formula, symmetry, system, theory, result, expt.
fluorite-type lanthanum dihydride, -, "(001) plane strained biaxially by +3%, remaining dimensions unchanged", DFT (PBEsol), "near-Fermi-level density of states (DOS, window half-width ≈ 0.2 eV) 0.337 states/eV per atom; avg. Fermi velocity vF 4.857 10⁵ m/s; Drude plasma energy ħω_p averaged over directions 3.767 eV; intraband plasma energy for polarisation parallel to the basal plane 3.717 eV; c-axis Drude plasma frequency 3.865 eV; ⟨ρλ⟩ (orientational average) 17.56 10⁻¹⁶ Ω m²", "LaH2 (Fm-3m): plasma energy = 3.88 eV (film, ellipsometry)"
WSiN2, No. 156, -, DFT (PBEsol), mean atomic volume 10.3 Å^3/atom, -